Simulation summary

According to DFT (PBEsol), SnPb2S2Se (Imm2) (uniaxial strain ε = +1% along [100]) has a cell length a of 4.212 angstrom, a b of 5.919 angstrom, a lattice constant c of 12.46 angstrom, a density ρ of 7.229 g/cc, a mean nearest-neighbour distance of 2.920 angstrom and a minimum first-shell distance around Pb of 2.921 angstrom. At the DFT (r2SCAN) level, Sn4Cu3O12 (Im-3) shows a mean density of states in a window of roughly ±0.4 eV centred on E_F of 0.228 states/eV per atom, a spin polarization around the Fermi energy of 88.90 % and a largest local magnetic moment (spin contribution) of 0.227 μB. At the r2SCAN+rVV10 level, VTi2WSe8 (Cmm2) shows a mean density of states in a window of roughly ±0.4 eV centred on E_F of 0.503 states/eV per atom, a spin polarization around the Fermi energy of 52.46 % and a largest local magnetic moment (spin contribution) of 1.918 μB. According to DFT (PBEsol), WVZr (Imma) (+1.2% biaxial strain parallel to (010)) has a mean density of states in a window of roughly ±0.2 eV centred on E_F of 1.240 states/eV per atom. According to DFT (PBEsol), ordered Zr0.75Ti0.25O2 (P-4m2) (remark: doubtful) has a m_h* (harmonic average over directions) of 1.527 m₀. According to DFT (PBE), ZrSiS (P4/nmm) (uniaxial strain ε = -0.8% along [100]) (remark: without LO-TO splitting) has a highest phonon wavenumber at q = 0 (without LO–TO splitting) of 350 cm⁻¹. In the lab, unstrained ZrSiS (tetragonal PbFCl-type, P4/nmm) shows a highest zone-centre phonon of 347 cm⁻¹ (single crystal, 300 K, Raman spectroscopy). According to DFT (PBE), AuCuSn2 (P-3m1) (+0.75% uniaxial strain along [1-100]) has a strain-induced change in total energy of 0.046 meV atom⁻¹ and a uniaxial stress (tension positive) of 0.248 GPa. At the DFT (PBE) level, rhombohedral AgBiSe2 (R-3m) (-1.2% biaxial strain in the (11-20) plane) shows a strain-induced change in total energy of 1.899 meV atom⁻¹ and a mean in-plane normal stress in the tension-positive convention of -0.995 GPa. According to Tersoff (force field), GeSi7 (Cmm2) (at 4.5 GPa) has an average volume per atom of 20.6 Å³/atom. At the PET-OMat-S (machine-learned potential) level, a nanosheet of WSeTe (+0.5% in-plane biaxial strain) (remark: without LO-TO splitting) shows a highest phonon wavenumber at q = 0 (without LO–TO splitting) of 274 cm⁻¹. According to DFT (PBEsol), Mo2NbW (Imm2) has a mean density of states in a window of roughly ±0.2 eV centred on E_F of 0.464 states/eV per atom, a mean Fermi velocity ⟨v_F⟩ of 7.586 10⁵ m/s, a direction-averaged Drude plasma frequency of 7.493 eV and a mean ρ_0 × λ over crystal directions of 7.911 10⁻¹⁶ Ω m². At the DFT (PBEsol) level, SiS2 (P6222) shows a CBM effective mass of 0.31 m₀. At the MACE-MPA-0 (machine-learned potential) level, AlIn2NSb2 (P3m1) shows a modulus of rigidity (Hill average) of 13.76 GPa, an aggregate Young's modulus Y (VRH) of 37.89 GPa, a stiffness matrix element C11 of 65.51 GPa, a stiffness matrix element C12 of 38.27 GPa, a stiffness matrix element C13 of 40.35 GPa and a stiffness matrix element C33 of 101.3 GPa. At the GFN1-xTB (tight binding) level, AlB4N5 (R3m) shows a theoretical E_gap of 1.05 eV. At the DFT (r2SCAN) level, ZnMn (Pm-3m) shows a magnetic moment of 1.91 μB/atom. According to EAM (force field), AlCuPt2 (P4/mmm) (uniaxially strained by +3.6% along [001], zero transverse strain) (remark: doubtful: it relaxed to a cell whose proportions differ from the given one's by over 8%) has a strain-induced change in total energy of 14.05 meV atom⁻¹ and a uniaxial stress (tension positive) of 8.666 GPa.